formula	symmetry	system	theory	remark	result	experiment
RbCrS2O8	P-3	-	DFT-HSE06	-	highest spin moment of any atom 2.850 μ_B	-
triclinic disilver dimolybdate	-	(100) plane strained biaxially by +1%	DFT-PBEsol	-	strain energy 0.591 meV per atom; average of the two in-plane principal stresses (tension taken as positive) 0.613 GPa	-
Ti<sub>6</sub>RhCu	I4/mmm	-	PET-OMat-S (machine-learned potential)	-	mean atomic volume 15.9 Å3/atom	-
Ba<sub>2</sub>IrNiO<sub>6</sub>	Fm-3m	-	CHGNet 0.3.0 (machine-learned potential)	-	polycrystalline P-wave velocity 5.038 km s⁻¹; shear sound speed (polycrystalline) 2.520 km s⁻¹; θ<sub>D</sub> from elastic constants 352.5 K	-
Cu3AgZn2Si2Te8	C2	+1% biaxial strain in the (010) plane	WC+SOC	-	calculated band gap E<sub>g</sub> 0.00 eV	-
Mn<sub>3</sub>Ni<sub>5</sub>	Cmmm	-	DFT-PBEsol	-	N(E) within ~0.2 eV of E<sub>F</sub> 0.848 states/eV per atom; spin polarization around the Fermi energy 18.23 %; highest spin moment of any atom 3.287 μ_B	-
HfGeO4	Cmmm	-	DFT-r2SCAN	-	mean atomic volume 11.0 Å3/atom	HfGeO4 (I41/a): volume 10.34 Å³/atom (diffraction)
CsNa2Bi	Fm-3m	-	DFT-r2SCAN	-	harmonic average of the effective mass of holes over crystal directions 0.177 mₑ; Hill-averaged shear modulus G<sub>H</sub> 8.56 GPa; aggregate Young's modulus Y (VRH) 21.99 GPa; second-order elastic constant C<sub>11</sub> 35.91 GPa; second-order elastic constant C<sub>12</sub> 7.51 GPa	-
Ruddlesden-Popper dibarium stannate	-	uniaxial [110] strain of -1%	DFT-PBEsol	doubtful	harmonic average of the effective mass of holes over crystal directions 1.677 mₑ	-
CsCl-type lanthanum monoantimonide	Pm-3m	-	DFT (LDA)	doubtful: it includes the strain energy of another functional's geometry	E<sub>f</sub> -1.00 eV atom⁻¹	LaSb (NaCl type, Fm-3m): formation enthalpy -70.8 kcal/mol
MgCeNi<sub>2</sub>P<sub>2</sub>	P-3m1	-	DFT (LDA)	-	mean atomic volume 14.7 Å3/atom	-
AgIn<sub>2</sub>AsS<sub>2</sub>	I-4m2	-	DFT-PBEsol	-	lowest q = 0 optical phonon frequency ν<sub>opt</sub> (minus sign if imaginary) 36.85 cm-1	-
Mn<sub>7</sub>Ni	Pmmm	(001) plane strained biaxially by +3%	DFT-PBEsol	doubtful	a-axis lattice constant 2.546 Å; unit-cell edge length b 5.088 Å; unit-cell parameter c 6.719 Å; calculated density 8.457 g/cm3; mean nearest-neighbor separation 2.453 Å; shortest Ni–X distance (X in the first shell) 2.472 Å	-
Ba2Cu2BiSbF2	P4mm	-	LAK	-	N(E) within ~0.2 eV of E<sub>F</sub> 0.347 states/eV per atom	-
PtAuPb<sub>2</sub>	P-3m1	-	DFT-PBEsol	without LO-TO splitting	ω<sub>max</sub>(Γ) 168 cm-1	-
C<sub>3</sub>H<sub>6</sub>N<sub>10</sub>O<sub>3</sub>	P1	pressurized to 6 GPa	HSE06+D3(BJ)	-	calculated direct band gap 2.518 eV; harmonic average of the effective mass of holes over crystal directions 1.586 mₑ	-
TaNbC2	P-6m2	at 5 GPa	mBEEF	-	N(E) within ~0.2 eV of E<sub>F</sub> 0.365 states/eV per atom; mean carrier speed at the Fermi energy 4.728 10⁵ m/s	-
Fe<sub>2</sub>Rh<sub>5</sub>Ni	I4/mmm	-	MACE-MPA-0 (machine-learned potential)	-	incompressibility 221 GPa	-
Fr<sub>2</sub>CuBr<sub>5</sub>	P4/mmm	-	MS2	-	N(E) within ~0.2 eV of E<sub>F</sub> 0.530 states/eV per atom	-
Cs<sub>2</sub>TeO<sub>2</sub>F<sub>4</sub>	I4/mmm	-	DFT-r2SCAN	-	calculated density 4.289 g/cm3; mean nearest-neighbor separation 2.181 Å; a-axis lattice constant 6.266 Å; unit-cell parameter c 9.889 Å; mean bond length between the Cs site and its 8 nearest neighbours 3.267 Å	-
Lu<sub>6</sub>As<sub>2</sub>Sb<sub>3</sub>Bi	C2/m	-	MACE-MPA-0 (machine-learned potential)	-	E<sub>f</sub> -1.10 eV atom⁻¹	-
Fe<sub>2</sub>CoGe	P4/mmm	-	DFT (LDA)	-	N(E) within ~0.2 eV of E<sub>F</sub> 0.813 states/eV per atom; mean carrier speed at the Fermi energy 1.980 10⁵ m/s; spin polarization around the Fermi energy -67.42 %; highest spin moment of any atom 2.322 μ_B	-
Y<sub>3</sub>Zn<sub>2</sub>Ga	P-3m1	-	DFT-PBEsol	-	E<sub>f</sub> -0.46 eV atom⁻¹	-
Mo<sub>3</sub>Co<sub>2</sub>Cu<sub>3</sub>	R32	-	MS1	doubtful: a missing or small moment may come from starting with too little spin, or none	E<sub>f</sub> 0.40 eV atom⁻¹	-
NbMo<sub>2</sub>CrN<sub>4</sub>	P3m1	P3m1 site ordering, fraction of unlike pairs = 4%	DFT (LDA)	doubtful: it includes the strain energy of another functional's geometry	E − E(P3m1 order, 9% unlike pairs) -2.812 meV per atom	-
WZnAl<sub>2</sub>	I-4m2	-	DFT-PBEsol	-	N(E) within ~0.2 eV of E<sub>F</sub> 0.133 states/eV per atom; ΔE relative to I4/mmm 30.82 meV per atom	-
Mo4Ru6CoNi	Cm	-0.75% uniaxial strain along [001]	PET-OMAD-S (machine-learned potential)	-	strain energy 0.556 meV per atom; uniaxial normal stress (compression negative) -1.757 GPa	-
KV2Br6	P-31m	spins alternating (0001) planes	DFT-r2SCAN	-	magnetization M 0.00 μB per atom	-
Ca<sub>2</sub>Ti<sub>2</sub>As<sub>2</sub>OCl<sub>2</sub>	I4/mmm	-	HSEsol	-	highest spin moment of any atom 0.769 μ_B	-
trilithium nitride (Li<sub>3</sub>N)	P6/mmm	+2% equibiaxial strain in (0001), other strain components zero	DFT-PBEsol	doubtful	⟨ε<sub>∞</sub>⟩ 5.953; polarization-averaged long-wavelength refractive index 2.440	unstrained Li3N (P6/mmm): refractive index 2.12 (at 589 nm)
Sc<sub>3</sub>PtAu<sub>2</sub>	P4/mmm	-	DFT-r2SCAN	-	mean atomic volume 18.8 Å3/atom	-
CaFe<sub>2</sub>Si<sub>2</sub>	I4/mmm	pressurized to 2 GPa	MS0	-	mean atomic volume 15.2 Å3/atom	-